Ga2Al2BP5 [R3m] | PBEsol | transverse speed of sound in a polycrystal 4.061 km/s | elastic Debye temperature 507.8 K
NbZn2Al [P4/mmm] | PET-OMAD-S (machine-learned potential) | lowest optical phonon at the zone centre (negative if imaginary) 146.8 cm⁻¹
CaCuIn5 [P4/mmm] | r²SCAN | phonon-limited resistivity at 300 K 16.1 μΩ cm
ordered CdSe0.5Te0.5 [I-42d], P = 0.5 GPa | RS-DDH | theoretical band gap 1.45 eV
TiTaAgAl [Pmmm], on the lattice of TiTaRuAl | HISS | theoretical band gap 0.00 eV
Na3LuCl6 [R3] | PBEsol | hole mass (harmonic mean over directions) 1.377 m_e | shear modulus (Hill average) 9.11 GPa | Young's modulus (Hill average) 24.09 GPa | elastic constant C11 35.15 GPa | elastic constant C12 18.45 GPa
ordered K0.5Na0.5ZnP [P4mm] | LDA (remark: doubtful) | hole mass (harmonic mean over directions) 0.455 m_e
IrCuAl3 [I4mm] | MACE-MPA-0 (machine-learned potential) | lowest optical phonon at the zone centre (negative if imaginary) 75.86 cm⁻¹
Pb2Si3 [C2/m] | r2SCAN+rVV10 | volume 26.7 Å³ per atom
KBiSn2O6 [P4mm] | r²SCAN | formation energy -1.68 eV per atom
RhSb [P6_3/mmc] | LDA | volume 18.5 Å³ per atom; vs expt.: RhSb (Pnma): volume = 18.23 Å³/atom (diffraction)
Ca2CN2F2 [P-3m1] | r²SCAN | formation energy -2.43 eV per atom
TiFe4Pd [F-43m] | MS1 (remark: doubtful) | formation energy -0.19 eV per atom
Na2ZnGeCl6 [R3] | r²SCAN | density 2.539 g/cm³ | mean distance to the nearest neighbour 2.393 Å | lattice constant a 6.720 Å | lattice constant c 19.90 Å | mean distance from the Na site to its 6 nearest neighbours 2.833 Å
Si3GeS4Se4 [P1] | rVV10 | electron effective mass 0.84 electron masses
HfPt [Pmma] | LDA | density of states within about 0.2 eV of the Fermi level 0.773 states/eV per atom | mean Fermi velocity 4.337 10⁵ m/s
CdHg2S3 [P3m1] | WC (remark: doubtful: it includes the strain energy of another functional's geometry) | formation energy -0.34 eV per atom
Cu3Zn [P-6m2] | r²SCAN | lattice constant a 2.576 Å | lattice constant c 8.325 Å | density 8.889 g/cm³ | mean distance to the nearest neighbour 2.538 Å
AlB2P2Sb [P3m1] | HSE06 | bulk modulus 112 GPa
BeHgZnTe3 [Imm2] | GAM (remark: without LO-TO splitting) | highest zone-center phonon 415 cm⁻¹
D022 VNi3 | r²SCAN | mean Fermi velocity 2.907 10⁵ m/s | Drude plasma energy (mean over directions) 3.913 eV | Drude plasma energy (in the basal plane) 3.898 eV | Drude plasma energy (along c) 3.943 eV | resistivity times mean free path, ρλ (mean over directions) 12.08 10⁻¹⁶ Ω m² | resistivity times mean free path, ρλ (in the basal plane) 12.49 10⁻¹⁶ Ω m²
SbRhF6 [R-3] | PET-OMat-S (machine-learned potential) (remark: without LO-TO splitting) | highest zone-center phonon 490 cm⁻¹
CeCuOSe [P4/nmm] | MACE-MPA-0 (machine-learned potential) | bulk modulus 72 GPa
BaLaTe2 [R-3m] | LDA | density of states within about 0.2 eV of the Fermi level 0.480 states/eV per atom | mean Fermi velocity 5.532 10⁵ m/s